PbSrTi2O6 (space group Fm-3m) by PBE+U (remark: doubtful) => average electron effective mass 0.74 mₑ
In2GaAlN4 (space group I-4) by DFT (PBEsol) => average electron effective mass 0.12 mₑ
zinc silicon nitride (ZnSiN2) (space group R3m), at p = 5 GPa by MS2 => average electron effective mass 0.24 mₑ
Mg2Zn3O5 (space group Cm), +1.5% [100] uniaxial strain by DFT (PBE) => average electron effective mass 0.25 mₑ
AlB2N3 (space group Cm), +2.4% (001) biaxial strain by DFT-LDA => average electron effective mass 1.97 mₑ
Ca2HfSnO6 (space group Amm2) by DFT (PBEsol) => average electron effective mass 0.38 mₑ
cubic strontium titanate, +2% (001) biaxial strain by DFT-LDA => average electron effective mass 0.55 mₑ [observed: SrTiO3 (Pm-3m): electron mass 1.5 mₑ (a cyclotron mass, at a low temperature, by quantum oscillations, on electron-doped single crystals)]
Sc2TaNbO8 (space group I-4), -3% (001) biaxial strain, out-of-plane dimension fixed by DFT (PBEsol) => average electron effective mass 3.29 mₑ
Sn4S5Se3 (space group Cm) by DFT (PBEsol) => average electron effective mass 0.34 mₑ
molybdenum dibromide dioxide (MoO2Br2) (space group Cc), shear strain of +3% between the [001] and [010] directions by rev-vdW-DF2 => average electron effective mass 0.98 mₑ
Si2GeO6 (space group C222), -2.4% (001) biaxial strain, out-of-plane dimension fixed by DFT (PBE) => average electron effective mass 0.55 mₑ
ZrSi2C3 (space group I-4m2) by DFT (PBEsol) (remark: doubtful: the gap is so narrow that the bands may be inverted) => average electron effective mass 0.27 mₑ
Nowotny–Juza lithium zinc phosphide, -1% (001) biaxial strain by DFT (PBE) => average electron effective mass 0.32 mₑ
Bi4SeTe5, sheet, +2% uniaxial strain along a shortest lattice vector, other dimensions held by DFT (PBE) => average electron effective mass 0.10 mₑ
AsI3 (space group R-3), at 1 GPa by rev-vdW-DF2 => average electron effective mass 0.39 mₑ
half-Heusler HfPtGe (space group F-43m) by DFT (PBEsol) => average electron effective mass 0.97 mₑ
Tl6SiGeF14 (space group Cmmm), at p = 4.5 GPa by r2SCAN meta-GGA => average electron effective mass 0.48 mₑ
GeSi3O8 (space group Pmmm), at 15 GPa by DFT-LDA => average electron effective mass 0.57 mₑ
ZrGe2N4 (space group R3m), +1.5% [0001] uniaxial strain by WC => average electron effective mass 0.13 mₑ
HfSn3Se6S2, sheet, -0.75% in-plane biaxial strain by r2SCAN meta-GGA => average electron effective mass 0.31 mₑ
anticotunnite cesium sulfide by DFT (PBEsol) => average electron effective mass 0.29 mₑ
Li4Br3Cl (space group Pm-3m), +2.25% shear strain between [001] and [110] by r2SCAN meta-GGA => average electron effective mass 0.39 mₑ
cesium sodium indium chloride (Cs2NaInCl6) (space group Fm-3m), -0.8% (001) biaxial strain by GLLB-SC => average electron effective mass 0.56 mₑ
Cs2ScTlCl6 (space group Fm-3m) by DFT-LDA => average electron effective mass 1.28 mₑ